Calculated properties

According to HSE12s, CrZrCN in R3m (remark: not the ground state) has a max. atomic spin moment ms of 2.656 μB.
According to HSEsol, a (110)-oriented surface of VPdAu in I4mm (t_film = 3.9 Å) (remark: doubtful) has a max. atomic spin moment ms of 2.335 μB.
According to mBEEF, NiV₂O₆ in C2/c has a max. atomic spin moment ms of 1.675 μB.
At the MS1 level, Cs2MnF5 in P4/mmm (remark: not the ground state) shows a max. atomic spin moment ms of 3.703 μB.
According to LDA, CaCu3SiGe3O12 in R-3 has a max. atomic spin moment ms of 0.579 μB.
At the HSE06 level, a (11-20)-oriented surface of TlCdCrCl₆ in P312 (t_film = 9.7 Å) shows a max. atomic spin moment ms of 2.881 μB.
According to PBEsol, Ba₂LaRuO₆ in P-1 (remark: not the ground state; doubtful: differences from other cells or methods may come from unequal k-meshes, smearings or other settings) has a max. atomic spin moment ms of 1.666 μB. Measurements on it find an ordered moment of 1.96 μB (powder, for Ru, neutron diffraction).
According to r2SCAN+D3(BJ)-ATM, a sheet of V2Pt3S3Se7 in Cm (2 layers) has a max. atomic spin moment ms of 1.258 μB.
According to r²SCAN, the (0001) surface of V3Se4 in P63/m (8.3 Å film) has a max. atomic spin moment ms of 2.286 μB.
At the PBEsol level, the (11-20) surface of Cr2GaC in R3m (7.1 Å film) (remark: doubtful: differences from other cells or methods may come from unequal k-meshes, smearings or other settings) shows a max. atomic spin moment ms of 1.869 μB.
At the LDA level, a freestanding sheet of CuB₂C₈N₈ shows a max. atomic spin moment ms of 0.649 μB.
At the r2SCAN+rVV10 level, Ag2MnSnS4 in I-42m shows a max. atomic spin moment ms of 4.323 μB.
At the r²SCAN level, clinopyroxene CaFeGe₂O₆ shows a max. atomic spin moment ms of 3.563 μB, a density of electronic states g(E) within roughly 0.4 eV on either side of the Fermi level of 0.202 states/eV per atom and a spin polarization around the Fermi energy of -95.17 %. In the lab, CaFeGe2O6 (C2/c) shows an ordered moment of 4.4 μB (for Fe, 4 K, neutron powder diffraction).
At the r2SCAN+rVV10 level, NiTi2O5 in Cmcm shows a max. atomic spin moment ms of 1.653 μB.
According to HSE06, a neutral iron vacancy (4-fold site) in MgCr₃Fe₂O₈ in R3m (28-atom simulation cell) has a max. atomic spin moment ms of 4.192 μB.
According to r²SCAN, MgV₂O₅ in Cmcm has a max. atomic spin moment ms of 1.019 μB.